Formula	Symmetry	Case	Functional	Calculated band gap E_g [eV]	observed
Al₂SbP	Ima2	-	PBEsol	0.19	-
Ti₂SiN	R3̄m	+0.75% equibiaxial strain in (112̄0)	TPSS	0.00	-
MgZn₃O₄	P3m1	+0.8% equibiaxial strain in (0001)	GLLB-SC	3.01	MgZn3O4 (alloy, P63mc): band gap 3.83 eV (film, optical absorption)
PbO	-	sheet, -1% biaxial strain in its plane	HSE06@PBE	3.61	-
Ir3Co	Cmmm	-	TPSS	0.00	-
MnSnN₂	C2/m	+0.8% equibiaxial strain in (010)	PBE	0.00	-
CuZn₃O₄	C2/m	-0.5% equibiaxial strain in (001)	PBE	0.98	-
SnGe2SiO8	Pmmm	-	PBE0@PBE	3.72	-
Cd2SnMgS4	Pmm2	-	PBE0@PBE	2.56	-
NaSi₂N₃	Cmc2₁	ε_[010] = -1.6%, uniaxial	GW (G₀W₀@PBE)	6.13	-
YIn₂N₃	P3̄m1	in the YSc₂N₃ lattice	HSEsol	2.21	-
Hf₂Nb₂TiC₅	I4mm	at p = 2 GPa	PBEsol	0.00	-
CoAuSn₈	C222	in the PdAuSn₈ lattice	PBEsol	0.00	-
Pb₂MoWO₈	I4̄	ε_[110] = -2%, uniaxial	LDA	2.59	-
VS₂	Pa3̄	-	PBE+D3(BJ)	0.23	-
SnPtS3Se	-	sheet, +1.5% uniaxial strain along a shortest lattice vector	PBEsol	1.23	-
Ti3ZrNb2N6	P3m1	at 12 GPa	PBEsol	0.00	-
MnCoB₂	Pmn2₁	ε_[100] = -1%, uniaxial	PBEsol	0.00	-
Al6P3As2Sb	P3m1	on the lattice of Ga6P3As2Sb	PBEsol	0.21	-
Cs2CdSeSO6	R3m	at 4.5 GPa	LAK	4.14	-
Zr3GeO8	I-42m	-0.8% biaxial strain in the (001) plane	HSE06@PBE	6.10	-
Ta₂WTiSi₄	Pmm2	-	PBEsol	0.00	-
Al₂CoCu	P4/mmm	ε_[110] = +2.4%, uniaxial	LDA	0.00	-
InAlN₂	P3m1	ε_[0001] = -1.5%, uniaxial	PBE0@PBE	2.50	Al0.5In0.5N (alloy, wurtzite, P63mc): optical gap 2.56 eV (film, sputtered on sapphire, degenerate n-type 10^20-10^21 cm-3, Burstein-Moss shifted)